| compound | space group | case | functional | volume [Å³ per atom] | measured |
|---|---|---|---|---|---|
| CHf$_{3}$N$_{3}$Ti | I4mm, #107 | - | MACE-MPA-0 (machine-learned potential) | 11 | - |
| MoO$_{6}$W | P4mm, #99 | (001) biaxial strain, ε = -2% | DFT (PBE) | 14 | - |
| MgNi$_{3}$O$_{4}$ | R$\bar{3}$m, #166 | (11$\bar{2}$0) biaxial strain, ε = +2.4% | rigid-ion Morse (force field) | 10 | - |
| GeO$_{8}$SiSn$_{2}$ | P2/m, #10 | (001) biaxial strain, ε = -2% | DFT (PBEsol) | 10 | - |
| CdO$_{2}$Zn | P3m1, #156 | - | DFT (PBEsol) | 14 | - |
| Eu$_{2}$STe | P4/mmm, #123 | uniaxial strain ∥ [001]: +2% | MACE-MPA-0 (machine-learned potential) | 31 | - |
| Ag$_{3}$Hg | Pm$\bar{3}$m, #221 | - | MACE-MPA-0 (machine-learned potential) | 19 | - |
| GeSi$_{9}$VW$_{4}$ | I4mm, #107 | - | DFT (PBE) | 14 | - |
| Mn (manganese) | Im$\bar{3}$m, #229 | - | PET-OMat-S (machine-learned potential) | 11 | Mn (I-43m): volume = 12.21 Å³/atom (298 K, diffraction) |
| Mo$_{2}$Re$_{2}$S$_{3}$Te$_{5}$ | Pm, #6 | - | PBE+D3(BJ) | 22 | - |
| Mn4Ir3RhSi4 | Pm | - | PET-OMat-S (machine-learned potential) | 14 | - |
| CHfOSr | R3m, #160 | (0001) biaxial strain, ε = -1.6% | DFT (PBEsol) | 14 | - |
| Hf$_{3}$N$_{4}$Ta | R$\bar{3}$m, #166 | at 1.5 GPa | DFT (PBEsol) | 11 | - |
| 4H-copper | - | uniaxial strain ∥ [11$\bar{2}$0]: +1.5% | DFT-LDA | 11 | unstrained Cu (Fm-3m): volume = 11.81 Å³/atom (diffraction) |
| ZnSnBr6 | R-3 | - | DFT (PBEsol) | 27 | - |
| In$_{3}$Na$_{5}$O$_{4}$ | Pmm2, #25 | - | SevenNet-l3i5 (machine-learned potential) | 19 | - |